Calculated properties

We ran DFT-HSE06 on Mg12C15H16I8Br16 in P1 and found that its calculated min. direct gap is 3.27 eV and its calculated band gap with SOC is 3.27 eV.

When Cr3TiS6 in P-31c is calculated with DFT-HSE06, the calculated min. direct gap is 1.68 eV.

When Cu2S (copper(I) sulfide) in P43212 is calculated with DFT-HSE06, the calculated min. direct gap is 1.95 eV. As measured, Cu2S (monoclinic low chalcocite, P21/c) has a smallest direct gap of 1.28 eV (nanostructure, film, UV-visible reflectance).

When TiV4MoO9 in P321 is calculated with DFT-HSE06, the calculated min. direct gap is 1.21 eV, the mass per unit volume is 5.27 g/cm3 and the energy above the convex hull of competing phases is 32 meV/atom.